PET-OMat-S (machine-learned potential) predicts that MoCr8 (I4/mmm) has a c44 of 93.00 GPa, a VRH Poisson's ratio of 0.270, a longitudinal sound velocity v_l (polycrystalline) of 6.765 km s⁻¹, an aggregate shear-wave velocity V_S of 3.799 km s⁻¹ and a θ_D^el of 548.4 K.
PET-OMat-S (machine-learned potential) predicts that LaY2In3Se6 (C2/m) (C2/m order with 56% unlike pairs) has a volume per atom of 30.1 Å^3/atom.
optPBE-vdW gives cadmium germanium nitride (R-3m) a density of electronic states g(E) within roughly 0.2 eV on either side of the Fermi level of 0.184 states/eV per atom, an avg. Fermi velocity v_F of 2.438 10⁵ m/s, a c11 of 85.67 GPa, a c12 of 43.49 GPa, a c13 of 56.27 GPa and a c33 of 212.4 GPa.
SevenNet-l3i5 (machine-learned potential) gives Mn4Pt2CuAu (C222) a formation energy from the elements of -0.10 eV/atom.
DFT-r2SCAN gives SrMg2Hg6 (Immm) (+2.4% isotropic strain within the (001) plane) a computed electronic band gap of 0.00 eV.
HSE06+D3(BJ) predicts that oxammite (C2H10N2O5) (P = 4 GPa) has a volume per atom of 7.1 Å^3/atom. As measured, C2H10N2O5 (P21212) at ambient pressure has a volume of 8.27 Å³/atom (diffraction).
DFT-PBEsol gives Y4SnAsS2 (P2/m) a θ_D^el of 336.9 K.
mBEEF gives C6H14O5 (C2) (remark: doubtful) a reciprocal of the direction-averaged inverse hole effective mass of 2.551 m0.
DFT-PBEsol predicts that RaCaScPO6 (F-43m) (cell parameters taken from RaCaScSbO6) has a computed electronic band gap of 2.83 eV.
MACE-MPA-0 (machine-learned potential) predicts that Mg2SnSiN4 (I-4) has a volume per atom of 12.6 Å^3/atom.
r²SCAN+D3(BJ) gives Ti2SiSbTe2 (P-4m2) (on the lattice of Ti2SiAsTe2) a bulk modulus K of 76 GPa.
HISS gives C10H10Cl4N2Pt (C2/m) (P = 2 GPa) a computed electronic band gap of 2.61 eV.
r²SCAN+rVV10 gives Ge2TiSe2Te2 (C2/m) (remark: doubtful: the cell's symmetry or starting geometry may have kept it from a lower structure) a computed electronic band gap of 0.00 eV.
PBEsol+U predicts that ZnCuAl4O8 (F-43m) (P = 4 GPa) has a net spin moment of 0.07 Bohr magnetons per atom.
HSE06+D3(BJ) predicts that 4Hb-TaS2 (P63/mmc) (+1.5% biaxial strain in the (0001) plane) has a computed electronic band gap of 0.00 eV.
DFT-PBEsol predicts that FeCo8 (I4/mmm) (uniaxial [100] strain of -1%) has a net spin moment of 1.71 Bohr magnetons per atom.